Simulation summary

[HSE06] KZn(SO4)F (C2/c): calculated direct gap E_g^dir = 6.28 eV
[r2SCAN+rVV10] Tb2MgNi2 (P4/mbm), (100) surface, no spin: surface formation energy = 1.47 J/m2
[r2SCAN] tetragonal Au4Pd7Mg (P4/mmm): density = 13.59 g/cm^3, E_coh per atom = 3.87 eV atom⁻¹, density of states at the Fermi level = 0.75 per eV per atom
[HSE06] orthorhombic BeK2F4 (Pnma): calculated direct gap E_g^dir = 9.45 eV
[PBEsol] tetragonal Bi4Pd3Ca2 (I4/mmm): cell volume per atom = 24.7 Å³/atom
[a calculation of effective masses (r2SCAN on HSE06's structure, without spin-orbit coupling)] tetragonal NbRhO4 (I4_1md): energy separation to the next band at the valence band maximum = 0.85 eV
[r2SCAN] (111) tetragonal CuBaTe2 surface (P4/nmm): surface formation energy = 0.30 J/m2
[PBEsol with the coupling to phonons] Ba3Pt4In4 (Immm): electronic specific heat coefficient γ = 12.64 mJ/(mol K²)
[Boltzmann equation in the hybrid HSE06] Hg4SeS3 (R3m): wave-like tunneling fraction of κ_L at 300 K from the Boltzmann transport equation with HSE06 = 12.00 %, mean relative phonon linewidth at 300 K (HSE06) = 6.8 %
[r2SCAN, with independent particles] cubic HgNa12 (Im-3): film k at 248 nm = 0.65, refractive index n of the film at 248 nm = 0.20
[r2SCAN] (10-1) monoclinic Zr2Te3 surface (C2/m): surface formation energy = 0.38 J/m2
[r2SCAN+U] cubic VMg3O4 (Pm-3m): lowest optic-mode frequency ω_opt,min = 245 cm-1
[r2SCAN] tetragonal Rh2LaGe2 (I4/mmm): bulk modulus B = 125 GPa
[HSE06] monoclinic Cu2SiS3: calculated energy band gap = 2.51 eV; vs lab value: band gap 2.56 eV (powder)
[r2SCAN] orthorhombic Co2Sc3Si3 (Cmcm): cell volume per atom = 15.6 Å³/atom
[HSE06 with spin-orbit coupling] monoclinic GeSe2O6 (P2_1/c): ΔE_g (smallest vertical gap minus band gap, HSE06 with SOC) = 0.03 eV, HSE06 energy gap without minus with spin-orbit interaction = 0.01 eV